First-principles data

When CaMgGa (P-62m) is calculated with r²SCAN, from the optical spectrum, the free-carrier plasma energy is 3.96 eV.
We ran r²SCAN, from the optical spectrum on Ca4Bi3Sb (Pm-3m) (wavelength: 550, thickness: 10) and found that its free-carrier plasma energy is 3.64 eV.
We ran r²SCAN, from the optical spectrum on Y4NiCu3Si4 (Pm) and found that its free-carrier plasma energy is 2.52 eV.
We ran r²SCAN, from the optical spectrum on LuAlB4 (Pbam) and found that its free-carrier plasma energy is 4.21 eV.
When Lu2SnO2 (I4/mmm) is calculated with r²SCAN+rVV10, from the optical spectrum, the free-carrier plasma energy is 5.32 eV.
We ran r²SCAN, from the optical spectrum on CaMg7B2 (P3m1) and found that its free-carrier plasma energy is 4.86 eV.
When Mg3NiPt2Sn3 (I-4m2) is calculated with r²SCAN, from the optical spectrum, the free-carrier plasma energy is 6.36 eV.
When Rh4SiP (P4/mmm) is calculated with r²SCAN, from the optical spectrum, the free-carrier plasma energy is 7.24 eV.
We ran r²SCAN, from the optical spectrum on Sc2SnC MAX phase and found that its free-carrier plasma energy is 4.69 eV.
We ran r²SCAN, from the optical spectrum on RaBaCu4As4 (C2/m) and found that its free-carrier plasma energy is 4.28 eV.
When Ca2N (R-3m) is measured, the plasma energy is 2.78 eV (Drude-Lorentz fit to reflectivity). We ran r²SCAN, from the optical spectrum on Ca2N (R-3m) and found that its free-carrier plasma energy is 2.82 eV.
We ran r²SCAN+rVV10, from the optical spectrum on HgPd2Se3 (P-3m1) and found that its free-carrier plasma energy is 1.97 eV.
When Sc2Au (Pnma) (wavelength: 633, thickness: 10) is calculated with PBEsol, from the optical spectrum, the free-carrier plasma energy is 2.04 eV.
We ran r²SCAN+rVV10, from the optical spectrum on MgNiN (P-6m2) and found that its free-carrier plasma energy is 3.69 eV.
When LiPb2 (I41/amd) is calculated with r²SCAN, from the optical spectrum, the free-carrier plasma energy is 4.98 eV.
We ran r²SCAN, from the optical spectrum on CaBiI (P4/nmm) and found that its free-carrier plasma energy is 5.23 eV.
We ran r²SCAN, from the optical spectrum on NiAs-type TiAs (P63/mmc) and found that its free-carrier plasma energy is 3.50 eV.
We ran r²SCAN+rVV10, from the optical spectrum on Ta2Si2C3P2 (P-3m1) and found that its free-carrier plasma energy is 2.20 eV.
We ran r²SCAN+rVV10, from the optical spectrum on Nb2Se (P4/nmm) and found that its free-carrier plasma energy is 2.97 eV.
When PtAlSi (F-43m) is calculated with r²SCAN, from the optical spectrum, the free-carrier plasma energy is 7.26 eV.
We ran r²SCAN, from the optical spectrum on YPd2In (P63/mmc) and found that its free-carrier plasma energy is 5.26 eV.
We ran r²SCAN, from the optical spectrum on α-ThNi2P2 and found that its free-carrier plasma energy is 2.69 eV.
When Ti2InB2 (P-6m2) is calculated with r²SCAN+rVV10, from the optical spectrum, the free-carrier plasma energy is 3.74 eV.
When Y2IrBr2 (P63/mmc) is calculated with r²SCAN, from the optical spectrum, the free-carrier plasma energy is 2.55 eV.
When BaSrPt2P2 (P-3m1) is calculated with r²SCAN+rVV10, from the optical spectrum, the free-carrier plasma energy is 4.82 eV.
We ran r²SCAN+rVV10, from the optical spectrum on YSe2 (P4/nmm) and found that its free-carrier plasma energy is 5.46 eV.
We ran PBE, from the optical spectrum on rock salt SnSb (Fm-3m) (wavelength: 633, thickness: 10) and found that its free-carrier plasma energy is 8.67 eV.
When Ca2Pd (I4/mmm) (wavelength: 633, thickness: 10) is calculated with PBEsol, from the optical spectrum, the free-carrier plasma energy is 4.03 eV.
We ran r²SCAN+rVV10, from the optical spectrum on SrAgI (P-3m1) and found that its free-carrier plasma energy is 2.60 eV.
When YPdGa (Pnma) is calculated with r²SCAN, from the optical spectrum, the free-carrier plasma energy is 3.79 eV.
When CaIn2Sn (P4/mmm) (wavelength: 499, thickness: 10) is calculated with r²SCAN, from the optical spectrum, the free-carrier plasma energy is 7.77 eV.
We ran r²SCAN, from the optical spectrum on ScRh4Ir (C2/m) and found that its free-carrier plasma energy is 4.08 eV.